AgCNS [C2/c] (+2.25% shear strain between [100] and [010]) was studied in CAM-B3LYP, where its calculated band gap Eg equals 6.49 eV. When AgCNS (C2/c) is measured, the band gap is 3.4 eV (powder, nanostructure, diffuse reflectance).

Mg2HgO3 [P2/m, monoclinic] (constrained to the Mg2CdO3 lattice) was studied in HSE06, where its calculated band gap Eg equals 1.03 eV.

1T-hafnium disulphide was studied in HSE06+D3, where its calculated band gap Eg equals 1.97 eV. Experiment gives HfS2 (P-3m1) a band gap of 1.96 eV (1T octahedral layered).

Ta2W3 [I4/mmm, tetragonal] was studied in HSEsol, where its calculated band gap Eg equals 0.00 eV.

C6H16ClN [P31c, trigonal] (at a pressure of 0.5 GPa) was studied in r2SCAN+D3(BJ), where its calculated band gap Eg equals 6.39 eV.

Mn2NiSn [P4/mmm, tetragonal] was studied in HISS (remark: doubtful: it relaxed to a cell whose proportions differ from the given one's by over 8%), where its calculated band gap Eg equals 0.00 eV.

Lu6In2N [Fm-3m, cubic] was studied in HSE06, where its calculated band gap Eg equals 0.00 eV.

Nb8Fe [Fmmm, orthorhombic] was studied in HSE06, where its calculated band gap Eg equals 0.00 eV.